First-principles data

SevenNet-0 (machine-learned potential) gives monoclinic ZrO2 a heat of formation of -3.38 eV per atom. In experiments on ZrO2 (P21/c), the formation enthalpy is -258.2 kcal/mol (baddeleyite).

GGA-PBEsol predicts that CuS2 (space group Pa-3) (-3% uniaxial strain along [111]) has a volume of 15.3 Å³ per atom. In the lab, unstrained CuS2 (Pa-3) shows a volume of 16.17 Å³/atom (diffraction).

HSE06@PBE gives Zn3CaO4 (space group #38) (+2% biaxial strain in the (010) plane, other dimensions held) a computed electronic band gap of 2.73 eV.

r2SCAN meta-GGA gives TiFeBiPbO6 (space group #44) (-0.5% biaxial strain in the (100) plane) a hole effective mass (harmonic mean over directions) of 0.538 m_0, a largest on-site spin moment of 4.022 Bohr magnetons, an E_strain of 0.590 meV atom⁻¹ and an average in-plane stress (tensile positive) of -1.010 GPa.

GGA-PBE gives HfRuSr2O6 (space group #123) (at 8 GPa) an a-axis lattice constant of 3.996 Å, a unit-cell parameter c of 8.000 Å, a crystallographic density D_x of 7.161 g/cm^3, an average distance from each atom to its closest neighbor of 2.144 Å and an average Hf-site bond length (6 nearest neighbors) of 2.011 Å.

GGA-PBE predicts that NbW2Mo (space group Pm) (+1.5% uniaxial strain along [100], other dimensions held) has an electronic density of states near the Fermi level (within about 0.2 eV) of 0.426 states/eV per atom, an average v_F of 7.326 10⁵ m/s, an E_strain of 3.873 meV atom⁻¹ and a uniaxial normal stress (compression negative) of 5.393 GPa.

MACE-MPA-0+D3(BJ) (machine-learned potential) predicts that CsPbClBr2 (space group P4/mmm) has a heat of formation of -1.61 eV per atom.

MACE-MPA-0 (machine-learned potential) predicts that ErS (space group #225) (+1.2% uniaxial strain along [001]) (remark: not the ground state) has a volume of 20.6 Å³ per atom. Experimentally, unstrained ErS (Fm-3m) has a volume of 20.15 Å³/atom (diffraction).